Computed values

Task: estimate the GGA-PBEsol result for Ti2Ba3Se6 (No. 139) (at the lattice parameters of Ba3Ti2S6).
Answer: mean nearest-neighbour distance 2.575 Å and average distance from the Se site to the atoms in its nearest-neighbour shell 2.399 Å

Task: estimate the r2SCAN meta-GGA result for Zn2MgO3 (No. 31) (remark: without LO-TO splitting).
Answer: highest optical phonon frequency at Γ 609 cm⁻¹

Task: estimate the r2SCAN+rVV10 result for AlCoMn2 (No. 216).
Answer: cell volume per atom 13 Å3/atom

Q: What does TPSS give for AlGa2Ni2 (No. 164) (+1% (0001) biaxial strain, out-of-plane dimension fixed)?
A: The calculated VBM–CBM gap is 0.0 eV.

In the lab, GaS (3-layer polytype, R-3m) shows a band gap of 2.55 eV (film, room-temperature photoluminescence).
Task: estimate the DD-RSH-CAM result for GaS (R-3m) (+1.5% shear strain between [11-20] and [0001]).
Answer: calculated VBM–CBM gap 2.9 eV

Task: estimate the GGA-PBEsol result for AuRb2F (No. 166).
Answer: second-order elastic constant C13 14.90 GPa, second-order elastic constant C33 34.62 GPa, second-order elastic constant C44 13.42 GPa, Poisson's ratio (Hill) 0.313, longitudinal wave speed cL in a polycrystal 2.262 km s⁻¹ and shear sound speed (polycrystalline) 1.179 km s⁻¹

Task: estimate the r2SCAN meta-GGA result for Ca2LiNTe (No. 123).
Answer: direction-averaged hole mass mh (harmonic mean) 0.407 m₀

Task: estimate the r2SCAN meta-GGA result for PdSrTe (No. 216) (remark: without LO-TO splitting).
Answer: highest optical phonon frequency at Γ 143 cm⁻¹

Q: What does HSE06 hybrid DFT give for LiYNa2I5Br (No. 1)?
A: The cell volume per atom is 38 Å3/atom.

In experiments on SnS (Pnma), the band gap is 1.01 eV (powder, diffuse reflectance spectroscopy).
Q: What does HSEsol give for α-SnS (No. 62)?
A: The calculated VBM–CBM gap is 1.3 eV.

Q: What does GGA-PBEsol give for ordered InAs0.25P0.25Sb0.5 (No. 82) (+2% [001] uniaxial strain, lateral dimensions fixed)?
A: The lowest optical phonon frequency at Γ (imaginary shown as negative) is 45.40 cm⁻¹.

Q: What does PET-MAD-S 1.6 (machine-learned potential) give for Mo2W3Ta (No. 35)?
A: The E_f is 0.0 eV/atom.

Task: estimate the GGA-PBEsol result for Cs2KOCl (P4/mmm) (remark: without LO-TO splitting).
Answer: highest optical phonon frequency at Γ 259 cm⁻¹

Q: What does HSE06 hybrid DFT give for Na2AcBiSe4 (P2/m)?
A: The calculated minimum vertical band gap is 2.439 eV.

Task: estimate the MACE-MPA-0+D3(BJ) (machine-learned potential) result for V2CuO6 (No. 2) (uniaxial [001] strain of +0.5%).
Answer: cell volume per atom 12 Å3/atom

Task: estimate the WC result for MgZnTe2 (P-4m2) (-2.25% biaxial strain in the (001) plane).
Answer: calculated VBM–CBM gap 1.6 eV